compound; symmetry; case; method; result; observed
monoclinic Sc₂InAlN₄ (scandium indium aluminum nitride); C2/m, #12; +0.8% strain applied along the [100] axis; DFT (PBE); min. optical phonon freq. at Γ (imag. as negative) 138.5 cm-1; -
tetragonal Cd₂STe; P4̄m2, #115; -; DFT (LDA); min. optical phonon freq. at Γ (imag. as negative) 40.62 cm-1; -
La2AuAgSb4; P-4m2; -; PET-OMat-S (machine-learned potential); min. optical phonon freq. at Γ (imag. as negative) 41.20 cm-1; -
monoclinic Cd₅ZnS₅Se; P2, #3; -; Stillinger-Weber (force field); min. optical phonon freq. at Γ (imag. as negative) 100.4 cm-1; -
trigonal MgGeN₂ (magnesium germanium nitride); P3m1, #156; -; PET-OMAD-S (machine-learned potential); min. optical phonon freq. at Γ (imag. as negative) 118.2 cm-1; -
trigonal PbSb₂O₆ (lead metaantimonate); P3̄1m, #162; -; DFT (PBEsol); "min. optical phonon freq. at Γ (imag. as negative) 76.00 cm-1; direction-averaged optical dielectric constant 4.515; static refractive index n(0) averaged over directions 2.125"; refractive index 2.092 (at 589 nm, in the basal plane, immersion in Cargille liquids)
trigonal Li₂MnN₂ (lithium manganese nitride); P3̄m1, #164; -; DFT (PBEsol); min. optical phonon freq. at Γ (imag. as negative) 315.0 cm-1; -
HfTe2; P-3m1; -; optB88-vdW; min. optical phonon freq. at Γ (imag. as negative) 94.74 cm-1; -